Simulation summary

C14H12O8S4 in P-1, +1% biaxial strain in the (001) plane / rVV10 / atomic volume 11.1 Å^3/atom; vs experiment: unstrained C14H12O8S4 (P-1): volume 11.43 Å³/atom (100 K, diffraction)
MgScInSiO6 in R3 / r2SCAN meta-GGA / formation enthalpy -2.88 eV atom⁻¹
UAsTe in P4/nmm, +4.5% biaxial strain in the (001) plane / AM05+SOC / electronic density of states near the Fermi level (within about 0.2 eV) 1.900 states/eV per atom / highest spin magnetic moment among all atomic sites 1.623 μ_B / maximum magnitude of the site-projected orbital moment 2.819 μ_B; vs experiment: unstrained UAsTe (UGeTe type, I4/mmm): ordered moment 1.6 μB (for U)
NaBrI6 in R-3m / r2SCAN meta-GGA / calculated bandgap 1.18 eV
KYHfTiO6 in F-43m, at a pressure of 8 GPa / PBE0 / calculated bandgap 4.61 eV
C16H22O8 in P-1, at a pressure of 2 GPa / HSE06+D3(BJ) (remark: doubtful: the cell isn't fully relaxed) / atomic volume 8.2 Å^3/atom; vs experiment: C16H22O8 (P-1) at ambient pressure: volume 9.77 Å³/atom (293 K, diffraction)
NbMn8Fe3 in P3m1 / r2SCAN meta-GGA (remark: doubtful: it relaxed to a cell whose proportions differ from the given one's by over 8%) / net magnetization 1.66 μ_B/atom
ScNbRuIn in P4mm / PET-MAD-S 1.6 (machine-learned potential) / atomic volume 18.7 Å^3/atom
C18H15NO2 in P21, at 1.5 GPa / MACE-MPA-0+D3(BJ) (machine-learned potential) / atomic volume 9.0 Å^3/atom; vs experiment: C18H15NO2 (P21) at ambient pressure: volume 9.53 Å³/atom (193 K, diffraction)
CsTcI6 in R-3m / DFT (PBEsol) / electronic density of states near the Fermi level (within about 0.2 eV) 1.420 states/eV per atom
CoGaAl in P42/mmc / SevenNet-l3i5 (machine-learned potential) / lowest optical phonon frequency at Γ (imaginary shown as negative) 77.09 1/cm
In2Li2SrP2 in R-3m, on the lattice of Na2Li2SrP2 / HSE06 hybrid DFT / electronic density of states near the Fermi level (within about 0.2 eV) 0.257 states/eV per atom
Cs2TlAlCl6 in P4/mmm / r2SCAN meta-GGA / atomic volume 32.5 Å^3/atom
CrMn2Cl6 in C2/m / HSE06 hybrid DFT / net magnetization 1.56 μ_B/atom
SiN2 in Pa-3, +1.2% biaxial strain in the (001) plane / HSE06 hybrid DFT / electron effective mass 0.59 m₀
H4MnNBr3 in P63, fixed H4FeNBr3 cell / HSE06 hybrid DFT / net magnetization 0.56 μ_B/atom
InBi (indium bismuthide) in P-6m2, +2% [0001] uniaxial strain, lateral dimensions fixed / r2SCAN meta-GGA / average electron speed at the Fermi level 9.802 10⁵ m/s
Sr4CuAuSb2 in P4/mmm / PBEsol+D3(BJ) / lowest optical phonon frequency at Γ (imaginary shown as negative) 39.32 1/cm
SnTe2 (tin ditelluride) in Pnnm / PET-OMat-S (machine-learned potential) / atomic volume 37.0 Å^3/atom
Sr3AsClBr2 in P4/mmm, -0.5% biaxial strain in the (001) plane / LC-ωPBE / calculated bandgap 7.09 eV
Rb2NaZnF6 in I4/mmm, fixed K2NaZnF6 cell / r2SCAN meta-GGA / electronic density of states near the Fermi level (within about 0.2 eV) 0.842 states/eV per atom / Voigt–Reuss–Hill shear modulus 28.71 GPa / Young's modulus (Voigt–Reuss–Hill average) 74.96 GPa / Poisson's ratio from the Hill-averaged bulk and shear moduli 0.306 / longitudinal sound speed in the polycrystalline material 4.822 km s⁻¹ / transverse wave speed cT in a polycrystalline solid 2.551 km s⁻¹
Zr2ZnAl in Pmmm / DFT (PBEsol) / calculated bandgap 0.00 eV
WHfS2Te2 in P-3m1, -1% biaxial strain in the (0001) plane / rev-vdW-DF2 / atomic volume 21.9 Å^3/atom
Mo4SeTe7 in P3m1, (0001)-plane biaxial strain: -3.6% / r2SCAN+rVV10 (remark: doubtful: two programs disagree under rev-vdW-DF2) / electron effective mass 0.48 m₀